DFT results

SevenNet-0 (machine-learned potential) run on tetragonal PtZnSi (No. 129) (remark: doubtful: it relaxed to a cell whose proportions differ from the given one's by over 8%) finished: ΔE_f = -0.52 eV/atom
SCAN+rVV10 run on orthorhombic ScGaAlN₃ (No. 44), -0.75% strain applied along the [010] axis finished: average volume per atom = 9.7 Å³ per atom
r2SCAN meta-GGA run on orthorhombic HgZnS₂ (No. 31) finished: average volume per atom = 22.5 Å³ per atom
PET-MAD-S 1.6+D3(BJ) (machine-learned potential) run on LuHAt2 (P63/mmc), at 2 GPa finished: lowest ω_opt(Γ) (< 0 if imaginary) = 18.55 cm-1
optB88-vdW run on rhombohedral LaHCl₂ (No. 160) finished: lowest ω_opt(Γ) (< 0 if imaginary) = 152.7 cm-1
DFT-LDA run on cubic Ba₂RhTaO₆ (No. 225) (remark: doubtful) finished: average electronic part of the relative permittivity = 6.734, n_avg (long-wavelength limit, mean over directions) = 2.595
HSE06 hybrid DFT run on orthorhombic Na₄PdPtH₄ (No. 65) finished: calculated energy gap = 0.00 eV
DFT-LDA run on O3-NaCoO₂, +1% (0001) biaxial strain finished: total energy per atom referenced to zero strain = 2.233 meV atom⁻¹, mean in-plane stress (negative in compression) = 3.975 GPa
TM run on Zr4Ti4SiGe3 (I4mm) (remark: doubtful: it includes the strain energy of another functional's geometry) finished: ΔE_f = -0.87 eV/atom
SevenNet-0 (machine-learned potential) run on cubic Zn₃CdS₄ (No. 221) (remark: doubtful: the cell and its end members may not have kept one structure) finished: energy relative to the composition-weighted average of CdS and ZnS in their Fm3̄m forms = 33.59 meV atom⁻¹
GGA-PBEsol run on orthorhombic Sc₃InBN₅ (No. 44) finished: average volume per atom = 11.2 Å³ per atom
LDA (VWN) run on cubic ScTiRe₄ (No. 216), in the ScTiMn₄ lattice finished: DOS near E_F (about ±0.2 eV) = 0.836 states/eV per atom
HSE06 hybrid DFT run on hexagonal W₄C₂SiGe (No. 187) finished: lowest ω_opt(Γ) (< 0 if imaginary) = 59.64 cm-1
DFT-LDA run on tetragonal ZrNi₂Si₂ (No. 139), +1.2% (001) biaxial strain finished: average volume per atom = 13.3 Å³ per atom; vs experimental value: unstrained ZrNi2Si2 (I4/mmm): volume = 13.61 Å³/atom (diffraction)
GGA-PBEsol run on orthorhombic In₃GaP₂As₂ (No. 38) finished: average volume per atom = 25.4 Å³ per atom
GGA-PBEsol run on tetragonal CsAgSe (No. 129) (remark: doubtful) finished: static dielectric constant κ = 13.1